Calculated properties

Crystal, Symmetry, Case, Functional, Result, experiment
Cr3NiAl4, P4/mmm, -, PBEsol, volume 13.0 Å³ per atom, -
tantalum (Ta), Fd-3m, -, SevenNet-l3i5 (machine-learned potential), volume 18.9 Å³ per atom, "Ta (P-421m): volume = 18.44 Å³/atom (295 K, diffraction)"
oxammite (C2H10N2O5), -, P = 8 GPa, rVV10, electron band mass 1.49 mₑ, -
ordered Ta0.5Nb0.5C, P2/m, "ordered, space group P4/mmm", r²SCAN, cell parameter a 5.484 angstrom; cell parameter along the b axis 3.161 angstrom; lattice constant c 7.748 angstrom; mass density 11.05 g/cm³; avg. NN distance rNN 2.236 angstrom, -
AlInO3, R3c, -0.5% (0001) biaxial strain, HSE06, calculated energy band gap 4.19 eV, -
Al4CuLaGe2, R-3m, -, WC, DOS within ~0.2 eV of EF 0.195 states/eV per atom, -
In2Ta3Zr3, I4mm, -, MACE-MPA-0 (machine-learned potential), ΔEf -0.08 eV atom⁻¹, -
LaBaNaBr6, P3, -, PET-MAD-S 1.6 (machine-learned potential), ΔEf -2.40 eV atom⁻¹, -
Al5NbTi2, I4/mmm, -, PET-OMAD-S (machine-learned potential), K0 113 GPa, -
Mo2Ta4ZrHfC6, Pm, -, r²SCAN, cell parameter a 5.416 angstrom; cell parameter along the b axis 3.126 angstrom; lattice constant c 10.44 angstrom; mass density 11.99 g/cm³; avg. NN distance rNN 2.197 angstrom; conventional-cell β 100.0 deg, -
CdPd5AlGa, I4mm, -, PBEsol, DOS within ~0.2 eV of EF 0.346 states/eV per atom, -
RuCo8, I4/mmm, -, r²SCAN, calculated energy band gap 0.00 eV, -